Computed values

Zr4TiC2Se [P-6m2]
functional: HSE06
volume: 16.8 A^3/atom

NiPt [Pmma], pressurized to 3 GPa
functional: CHGNet 0.3.0 (machine-learned potential)
volume: 13.2 A^3/atom

TiCoSi [Pnma], pressurized to 8 GPa
functional: r2SCAN
volume: 12.3 A^3/atom

Co4N [Pm-3m]
functional: AM05
volume: 9.8 A^3/atom

UPt2Ge2 [P4/nmm]
functional: r2SCAN
volume: 18.6 A^3/atom

HfTi2Cr2N5 [R3m]
functional: r2SCAN
volume: 9.7 A^3/atom

KSmO2 [R-3m], +0.75% uniaxial strain along [11-20]
functional: CHGNet 0.3.0 (machine-learned potential)
volume: 17.6 A^3/atom

FeNi [Pm-3m]
functional: PBEsol
volume: 11.1 A^3/atom
measured: FeNi (P4/mmm): volume 11.49 Å³/atom (diffraction)

Au2Ga [Fm-3m]
functional: AM05
volume: 18.3 A^3/atom
measured: Au2Ga (Cmc21): volume 16.81 Å³/atom (diffraction)

InAl3O6 [C2/m]
functional: SevenNet-0 (machine-learned potential)
volume: 11.1 A^3/atom

gallium ferrite (FeGaO3) [P6_3/mmc]
functional: r2SCAN
volume: 10.5 A^3/atom

NaAg3SnTe4 [P-43m]
functional: SevenNet-l3i5 (machine-learned potential)
volume: 35.7 A^3/atom

Nb3Ru5Ni4 [Pmmm]
functional: r²SCAN+rVV10
volume: 13.3 A^3/atom

Au3Cd2AsO6 [C2/m]
functional: r2SCAN
volume: 14.1 A^3/atom

CuAgAl2S3Te [P1], P1 order with 67% unlike pairs
functional: PBEsol
volume: 21.3 A^3/atom

HfSc2PdCu2Zn3 [Amm2]
functional: PBEsol
volume: 15.9 A^3/atom

Ru2Ir9Co [P4/mmm], biaxially strained by -0.5% in the (100) plane
functional: PBEsol
volume: 13.6 A^3/atom

Zr5SSe9 [P3m1], pressurized to 4.5 GPa
functional: rVV10
volume: 23.4 A^3/atom

PtS2Cl6 [P-1], pressurized to 4 GPa
functional: rev-vdW-DF2
volume: 21.2 A^3/atom

bismuth diselenide (BiSe2) [C2/m]
functional: GFN1-xTB (tight binding)
volume: 23.6 A^3/atom

SnC [R3m]
functional: SG4
volume: 15.8 A^3/atom

ScIn3AlN5 [Imm2], +2% biaxial strain in the (001) plane
functional: HSE06
volume: 14.2 A^3/atom

Cr2AuSe4 [Fd-3m]
functional: N12
volume: 20.4 A^3/atom

W2RuCo2Si4 [P3m1]
functional: HSE03+SOC
volume: 14.3 A^3/atom